InGa2PSb2 in I-4m2, (100) surface, 8.5 Å film by HSE06 → electron affinity 3.97 eV
C15 TiCo2 in Fd-3m, Mo substituting for Ti, 1 in 8 by WC (remark: doubtful) → net spin moment of the cell 0.021 μB
TiAl2, (010) film, about 12 Å thick, with Co for the outermost Al by LDA → work function 4.12 eV
TiNi3-type ThPd₃ by PBEsol → volume 18.0 Å³/atom
Zr₂IrAuSn₂ in R3m, no. 160, v_Au× defect, 24 atoms per supercell, pure elements as reference by PBE (remark: doubtful: it includes the strain energy of another functional's geometry) → defect formation energy 1.97 eV
K₂SbNbO₆ in Pmm2, no. 25, v_Sb× defect, 40 atoms per supercell, pure elements as reference by MACE-MPA-0 (machine-learned potential) → defect formation energy 10.27 eV
W₂MoSi₆ in C2/m, no. 12, (100) surface, film thickness 11.7 Å by PBEsol → work function 4.47 eV
Sc2InAlN4 in C2/m by AM05 → calculated widest gap near the Fermi level 1.553 eV, calculated gap between filled and empty levels 1.553 eV
In2B4N3P3 in Cm by LDA → density of states within about 0.4 eV of the Fermi level 0.175 states/eV per atom
mercury(II) telluride (HgTe) in P3₂21, no. 154, Fᵢ× defect, +2.25% biaxial (0001) strain, 24-atom supercell, Te-rich conditions by PBEsol → defect formation energy -1.53 eV
MoReS₂Te₂ in Imm2, no. 44, As_S defect (next to 2 Mo and 1 Re), substituted fraction x = 1/8 by vdW-DF2 (remark: doubtful: it includes the strain energy of another functional's geometry) → substitution energy 1.79 eV
hafnium titanate (HfTiO₄) in P2₁/m, no. 11, (010) surface, film thickness 5.5 Å by HSE06 → electron affinity 3.19 eV
titanium disulphide (TiS₂) in I4̄2d, no. 122, (110) surface, film thickness 5.7 Å by PBE (remark: doubtful: it includes the strain energy of another functional's geometry) → surface energy -0.07 J/m2
Fe3Ni2 in R-3m, (0001) surface, 4.1 Å film by PBEsol → calculated band gap 0.00 eV
sodium yttrium sulfide (NaYS₂) in R3̄m, no. 166, (112̄0) surface, film thickness 3.9 Å by rSCAN → calculated smallest direct gap 3.530 eV
BeZnSe2 in I-42d by PBE → lattice constant a 5.479 Å, lattice constant c 10.79 Å, density 4.766 g/cm³, mean distance to the nearest neighbour 2.311 Å, shortest distance between two atoms 2.257 Å
Mo₄SSe₇ in Pm, no. 6, S_Se× defect (site 4 of 7), 24 atoms per supercell, pure elements as reference by r²SCAN+D3(BJ) → defect formation energy -0.44 eV
Al₄HfZrC₅ in Cm, no. 8, Cl_C defect (site 5 of 5), substituted fraction x = 1/15 by PBE → density of states within about 0.4 eV of the Fermi level 0.111 states/eV per atom
α-tungsten diphosphide by PBE → shortest distance between two atoms 2.200 Å
fluorite-type nickel disilicide, Co_Ni defect, x_Co = 12.5% by PBEsol → density of states within about 0.4 eV of the Fermi level 0.244 states/eV per atom
NiAl₂ in Immm, no. 71, (001) surface, film thickness 8.0 Å by PBE → work function 4.12 eV
Co₂NiSi₆ in P3̄m1, no. 164, (112̄0) surface, film thickness 3.8 Å by PBEsol → surface energy 1.80 J/m2
Ba₃Zr₂O₇ in I4/mmm, no. 139, v_O× defect (site 2 of 3), 24-atom supercell by r2SCAN → mean outward shift of the defect site's first shell of neighbours 0.041 Å, largest shift of a host atom 0.041 Å
bismuth disulfide (BiS₂) in C2/m, no. 12 by LDA (remark: doubtful: it includes the strain energy of another functional's geometry) → energy of formation -0.48 eV/atom
YNi₂Si₂ in I4/mmm, no. 139, (100) surface, film thickness 7.9 Å by PBEsol → mean distance to the nearest neighbour 2.370 Å, distance between the film's outermost nuclei 6.166 Å, shortest distance between two atoms 2.206 Å
TiCrN₂ in P4/mmm, no. 123 by PBE (remark: doubtful: it includes the strain energy of another functional's geometry) → energy of formation -1.18 eV/atom
SrMnO3 in P63/mmc by PBE (remark: not the ground state) → largest spin moment on one atom 2.798 μB; vs experiment: SrMnO3 (cubic perovskite, Pm-3m): ordered moment 2.6 μB (for Mn)
ZrSiC₂ in P3m1, no. 156, Nb_Zr defect (site 1 of 3), x_Nb = 16.7% by PBE → lattice constant a 3.304 Å, lattice constant c 16.80 Å, mean distance from the doped site to its 4 nearest neighbours 2.077 Å, change in volume per atom -1.418 %
MgZn₅O₆ in P3m1, no. 156, v_O× defect (site 4 of 6), 36 atoms per supercell, pure elements as reference by PBE+D3(BJ) (remark: doubtful: it includes the strain energy of another functional's geometry) → defect formation energy 4.57 eV
HfZr₂N₃ in I4/mmm, no. 139, (001) surface, film thickness 6.9 Å by PBE → surface energy 1.44 J/m2
D024 HfPd₃ by PET-OMAD-S (machine-learned potential) → energy of formation -0.89 eV/atom; vs experiment: formation enthalpy -354 kJ/mol
BST 50/50 (BaSrTi₂O₆) in P4mm, no. 99, v_Ti× defect (6-fold site), 30-atom supercell by PBE → mean outward shift of the defect site's first shell of neighbours 0.196 Å, largest shift of a host atom 0.394 Å